Benchmark for B2 TlCl

Volume. Calculations give 25 Å³/atom with LDA, 29.09 Å³/atom with PBE0, 28.25 Å³/atom with PET-MAD (a learned potential that was trained on r2SCAN), at its own relaxed structure and not DFT's, 29.53 Å³/atom with MACE-MPA-0 (machine-learned potential), 30.02 Å³/atom with LAK, 29.45 Å³/atom with PBE+SOC, 28.09 Å³/atom with rSCAN, 27.73 Å³/atom with optB86b-vdW, 29.23 Å³/atom with PW91, 29.51 Å³/atom with PBE, 29.6 Å³/atom with PET-OMat (a learned potential that was trained on PBE), at its own relaxed structure and not DFT's, 29.24 Å³/atom with HSE06, 29.5 Å³/atom with MACE-MPA-0 (a learned potential that was trained on PBE), at its own relaxed structure and not DFT's and 28.26 Å³/atom with r2SCAN. Experiment gives 29.68 Å³/atom (diffraction).

Density. Calculations give 7.29 g/cm³ with HSE06+D3, 7.04 g/cm³ with r2SCAN, 7.29 g/cm³ with r2SCAN+rVV10, 6.731 g/cm³ with PBE, 7.18 g/cm³ with optB86b-vdW, 7.454 g/cm³ with PBEsol, 7.04 g/cm³ with r2SCANh, 7.35 g/cm³ with HSEsol and 6.84 g/cm³ with PBE0. Measurements give 7 g/cm³ (288 to 298 K).

C12. Calculations give 13.6 GPa with HSE06, 14.2 GPa with PBE0, 29 GPa with LDA, 20 GPa with SCAN, 18.6 GPa with r2SCAN, 21.3 GPa with PBEsol, 18.3 GPa with rev-vdW-DF2, 14.5 GPa with vdW-DF2, 19.1 GPa with optB86b-vdW, 18.4 GPa with r2SCANh, 13.2 GPa with PBE, 15.58 GPa with PET-MAD-S 1.6 (machine-learned potential), 9.3 GPa with BLYP and 10.6 GPa with B3LYP. Measurements give 15.37 GPa (cubic, single crystal, 298 K).